DFT results

* ZnBi2O6 (No. 136): GGA-PBE lattice constant a 4.939 Å, lattice constant c 9.932 Å, density 7.940 g/cm³, mean distance to the nearest neighbour 2.120 Å, shortest distance between two atoms 2.114 Å; vs experimental value: a = 4.839, c = 9.742 Å (powder)
* SbPO4 (No. 11): PBE+D3(BJ) lattice constant a 4.725 Å, lattice constant b 6.846 Å, lattice constant c 5.051 Å, density 4.428 g/cm³, mean distance to the nearest neighbour 1.629 Å, β of the conventional cell 95.92 °; vs experimental value: a = 5.103, b = 6.772, c = 4.744 Å (monoclinic layered, 300 K, powder XRD, on the paper's own axes), density 4.45 g/cm³ (X-ray density)
* Pb5Sn2S4Se3 (No. 5), P incorporated on the S sublattice (P(S)) (site 1 of 4), 1 in 8: GGA-PBEsol lattice constant a 7.247 Å, lattice constant b 29.54 Å, lattice constant c 4.158 Å, mean distance from the doped site to its 6 nearest neighbours 2.848 Å, change in volume per atom -0.666 %
* Ti3W3Al2C4 (No. 164): GGA-PBE lattice constant a 3.027 Å, lattice constant c 18.75 Å
* HfZr2S6 (No. 164): LDA lattice constant a 4.661 Å, lattice constant c 8.604 Å, density 5.675 g/cm³, mean distance to the nearest neighbour 2.518 Å, shortest distance between two atoms 2.494 Å
* MoSSe (No. 187), P incorporated on the S sublattice (P(S)), 1 in 8: PBE+D3(BJ) lattice constant a 3.223 Å, lattice constant c 12.14 Å, mean distance from the doped site to its 3 nearest neighbours 2.427 Å, change in volume per atom -1.209 %
* NbPO5 (No. 129), vanadium incorporated on the P sublattice, 1 in 4: GGA-PBE lattice constant a 6.561 Å, lattice constant c 4.196 Å, mean distance from the doped site to its 4 nearest neighbours 1.705 Å, change in volume per atom 2.590 %
* NbWO4 (No. 65): GGA-PBEsol lattice constant a 6.989 Å, lattice constant b 7.041 Å, lattice constant c 2.763 Å, density 8.324 g/cm³, mean distance to the nearest neighbour 1.992 Å, shortest distance between two atoms 1.954 Å
* TiSn2Se6 (No. 164): PBE+D3(BJ) lattice constant a 3.741 Å, lattice constant c 17.82 Å
* AuCu2Sn (No. 40): GGA-PBEsol lattice constant a 4.335 Å, lattice constant b 10.17 Å, lattice constant c 5.715 Å, density 11.67 g/cm³, mean distance to the nearest neighbour 2.629 Å, shortest distance between two atoms 2.573 Å
* GeBi2Se2Te2 (R3m), I substituting for Se (next to 6 Bi), 1 in 8: rev-vdW-DF2 lattice constant a 4.272 Å, lattice constant c 40.42 Å, mean distance from the doped site to its 6 nearest neighbours 3.302 Å, change in volume per atom 1.924 %
* In2GaAl3N6 (No. 8): GGA-PBEsol lattice constant a 12.05 Å, lattice constant b 3.244 Å, lattice constant c 7.699 Å
* ordered Sc0.8Al0.2N (No. 12): GGA-PBEsol lattice constant a 10.30 Å, lattice constant b 3.111 Å, lattice constant c 7.618 Å, density 4.312 g/cm³, mean distance to the nearest neighbour 2.171 Å, β of the conventional cell 119.2 °
* Mn3O4 (No. 141), Cr incorporated on the Mn sublattice (Cr(Mn)) (site 1 of 2), 1 in 12: GGA-PBEsol lattice constant a 5.641 Å, lattice constant c 9.405 Å, mean distance from the doped site to its 4 nearest neighbours 1.905 Å, change in volume per atom -0.615 %
* ordered In0.25Ga0.75N (No. 156): GGA-PBEsol lattice constant a 3.266 Å, lattice constant c 10.72 Å
* Zn2STe (R3m), Sb substituting for Te, 1 in 7: GGA-PBEsol lattice constant a 4.012 Å, lattice constant c 20.03 Å, mean distance from the doped site to its 4 nearest neighbours 2.527 Å, change in volume per atom -0.480 %
* BiSbSeTe2 (Cm): PBE+D3(BJ) lattice constant a 7.352 Å, lattice constant b 4.243 Å, lattice constant c 19.77 Å
* alpha-SnS (No. 62), Sb incorporated on the Sn sublattice (Sb(Sn)), 1 in 16: r²SCAN lattice constant a 11.56 Å, lattice constant b 3.932 Å, lattice constant c 4.455 Å, mean distance from the doped site to its 3 nearest neighbours 2.576 Å, change in volume per atom -1.143 %
* PdNiGe2 (No. 31): GGA-PBEsol lattice constant a 3.515 Å, lattice constant b 5.537 Å, lattice constant c 5.977 Å, density 8.860 g/cm³, mean distance to the nearest neighbour 2.405 Å, shortest distance between two atoms 2.397 Å
* Sb2SeTe2, two-dimensional crystal: GGA-PBE lattice constant a 4.234 Å, height between the outermost atoms 7.280 Å
* Cu2WS4, sheet: r²SCAN lattice constant a 5.420 Å, height between the outermost atoms 2.578 Å
* ordered Mg0.75Zn0.25O (No. 65): r²SCAN lattice constant a 5.965 Å, lattice constant b 8.441 Å, lattice constant c 2.987 Å
* Au3AgIn (No. 156): GGA-PBE lattice constant a 4.599 Å, lattice constant c 5.738 Å, density 12.85 g/cm³, mean distance to the nearest neighbour 2.784 Å, shortest distance between two atoms 2.765 Å
* Al2Cu (No. 12): GGA-PBEsol lattice constant a 8.634 Å, lattice constant b 2.827 Å, lattice constant c 7.646 Å, density 4.527 g/cm³, mean distance to the nearest neighbour 2.623 Å, β of the conventional cell 112.5 °; vs experimental value: Al2Cu (θ, tetragonal, I4/mcm): density 4.34 g/cm³